According to DFT-HSE06, cubic Ba2BiTaO6 (space group Fm-3m) (pressure: 10 GPa) has a calculated direct gap E_g,dir of 3.472 eV and a harmonic average of the effective mass of holes over crystal directions of 0.338 m0. Experiment gives Ba2BiTaO6 (R-3) a band gap of 3.2 eV (film, 40 nm, optical absorption).
According to r2SCAN+D4, Sb4TeSe3Br4 (space group P3m1) has a cell volume per atom of 31.1 Å³/atom.
At the rVV10 level, C26H12S8 (space group P-1) shows a cell volume per atom of 12.6 Å³/atom. As measured, C26H12S8 (P-1) has a volume of 12.85 Å³/atom (113 K, diffraction).
According to DFT-HSE06, MgSn2PbTe4 (space group P2/m) has a calculated direct gap E_g,dir of 0.662 eV.
According to DFT-PBEsol, CdMgZn3O5 (space group P1) (+1.2% axial strain in the [010] direction) has a cell volume per atom of 12.6 Å³/atom.
According to MACE-MPA-0 (machine-learned potential), Ni7Pt2 (space group P-31m) has a cell volume per atom of 12.2 Å³/atom.
According to TASK, Ca2LaNbO6 (space group P2_1/c) has a harmonic average of the effective mass of holes over crystal directions of 2.965 m0.
At the PET-MAD-S 1.6 (machine-learned potential) level, Sr3MoSe6 (space group P2_1/c) shows a softest optical mode frequency at q = 0 (negative if unstable) of -121.8 cm⁻¹.
At the LAK level, MoWB4 (space group R3m) shows a D(E) averaged from about 0.4 eV below to about 0.4 eV above E_F of 0.275 states/eV per atom.
According to DFT-PBEsol, SrFeCr2O8 (space group P-3m1) (+1% axial strain in the [11-20] direction) has a cell volume per atom of 14.0 Å³/atom.
According to DFT-r2SCAN, ZrSi5C3Ge3 (space group P3m1) has a cell volume per atom of 14.9 Å³/atom.
At the DFT-HSE06 level, B4N2PSb (space group Cm) shows a D(E) averaged from about 0.2 eV below to about 0.2 eV above E_F of 0.098 states/eV per atom.
According to RPA@r2SCAN, SnPtS4 (space group P2/m) has an E_f of -0.56 eV/atom.
At the rigid-ion Morse (force field) level, gahnite (zinc aluminate) (biaxially strained by +3.6% in the (111) plane, cell otherwise fixed) shows an energy relative to the unstrained structure of 37.07 meV per atom and a mean in-plane stress σ_∥ (positive = tensile) of 16.23 GPa.
According to MS-PBEl, SrCu2PbSb2 (space group P-3m1) has a D(E) averaged from about 0.2 eV below to about 0.2 eV above E_F of 0.201 states/eV per atom.
According to optPBE-vdW, Hf3Zr3PtLi (space group R3) has an E_f of -0.12 eV/atom.
At the PET-MAD-S 1.6+D3(BJ) (machine-learned potential) level, CsLuZnF6 (space group P312) shows a compression modulus of 33 GPa.
At the DFT-r2SCAN level, Y3Pd2Al7 (space group R-3m) (+1% axial strain in the [0001] direction) shows a D(E) averaged from about 0.4 eV below to about 0.4 eV above E_F of 0.443 states/eV per atom, an energy relative to the unstrained structure of 0.957 meV per atom and a uniaxial stress σ (positive in tension) of 1.724 GPa.
At the DFT-r2SCAN level, NbCu2CoAl2 (space group Pmma) (fixed NbRu2CoAl2 cell) shows a D(E) averaged from about 0.4 eV below to about 0.4 eV above E_F of 0.498 states/eV per atom, a degree of spin polarisation around E_F of -2.47 % and a largest single-site spin moment (m_max) of 0.989 Bohr magnetons.
At the RPA@r2SCAN level, MgInSnBi (space group P4mm) (remark: doubtful: it includes the strain energy of another functional's geometry) shows an E_f of -0.04 eV/atom.
At the DFT-PBEsol level, VCo7 (space group P-6m2) (remark: doubtful) shows a polycrystalline transverse sound velocity of 3.672 km/s and a Debye characteristic temperature from elastic data of 557.4 K.
According to rMS-RPBEl, LaY2Co2B2O3 (space group I4/mmm) (+0.5% equibiaxial strain in (001)) has a D(E) averaged from about 0.2 eV below to about 0.2 eV above E_F of 0.292 states/eV per atom.
At the DFT-PBEsol level, NiPt2AgAl4 (space group Pmmm) shows a D(E) averaged from about 0.2 eV below to about 0.2 eV above E_F of 0.297 states/eV per atom.
According to PET-OMat-S (machine-learned potential), ZrCr3Al2C2 (space group P3m1) has an E_f of -0.25 eV/atom.